Simulation summary

According to PET-OMAD-S (machine-learned potential), AlNNb [P4/nmm] (remark: without LO-TO splitting) has a maximum zone-center phonon frequency (no LO-TO splitting) of 640 cm⁻¹.
According to DFT (PBE), fluorite calcium difluoride (uniaxial strain ε = +1.5% along [110]) (remark: without LO-TO splitting) has a maximum zone-center phonon frequency (no LO-TO splitting) of 312 cm⁻¹. Measurements on unstrained CaF2 (fluorite, Fm-3m) find a highest zone-centre phonon of 323 cm⁻¹ (single crystal, 300 K, Raman spectroscopy).
According to DFT (PBEsol), ordered CuSe₀.₅Te₀.₅ [P6̄m2] (uniaxial [0001] strain of +1.6%, laterally clamped) (remark: without LO-TO splitting) has a maximum zone-center phonon frequency (no LO-TO splitting) of 177 cm⁻¹.
At the CHGNet 0.3.0 (machine-learned potential) level, MoSi₆W₂ [C222] ((001) plane strained biaxially by +3%) (remark: without LO-TO splitting) shows a maximum zone-center phonon frequency (no LO-TO splitting) of 377 cm⁻¹.
According to SevenNet-0 (machine-learned potential), AgAuK₄PSb [Cm] (remark: without LO-TO splitting) has a maximum zone-center phonon frequency (no LO-TO splitting) of 303 cm⁻¹.
According to SevenNet-0 (machine-learned potential), Ag₃Br₂I [P6̄m2] (remark: without LO-TO splitting) has a maximum zone-center phonon frequency (no LO-TO splitting) of 121 cm⁻¹.
According to DFT (PBEsol), ordered Ga₀.₅Al₀.₅N [R3̄m] ((0001) plane strained biaxially by +1%) (remark: without LO-TO splitting) has a maximum zone-center phonon frequency (no LO-TO splitting) of 669 cm⁻¹.
At the DFT (PBE) level, In₂LiRu [Fm3̄m] ((110)-plane biaxial strain: +4.5%, cell clamped out of plane) (remark: doubtful: the differences between the cells may be largely numerical noise or rounding; without LO-TO splitting) shows a maximum zone-center phonon frequency (no LO-TO splitting) of 307 cm⁻¹.
At the DFT (PBEsol) level, AsCu₃P [P6̄m2] (remark: without LO-TO splitting) shows a maximum zone-center phonon frequency (no LO-TO splitting) of 410 cm⁻¹.
According to DFT (r2SCAN), AsGa₃O₁₂P₂ [C2] ((100)-plane biaxial strain: +1.6%, cell clamped out of plane) (remark: without LO-TO splitting) has a maximum zone-center phonon frequency (no LO-TO splitting) of 1184 cm⁻¹.
At the PET-OMat-S (machine-learned potential) level, B₂CoFe [Amm2] (remark: without LO-TO splitting) shows a maximum zone-center phonon frequency (no LO-TO splitting) of 697 cm⁻¹.
At the DFT (PBE) level, Au₃SSe₃Ta [R3m] (remark: without LO-TO splitting) shows a maximum zone-center phonon frequency (no LO-TO splitting) of 356 cm⁻¹.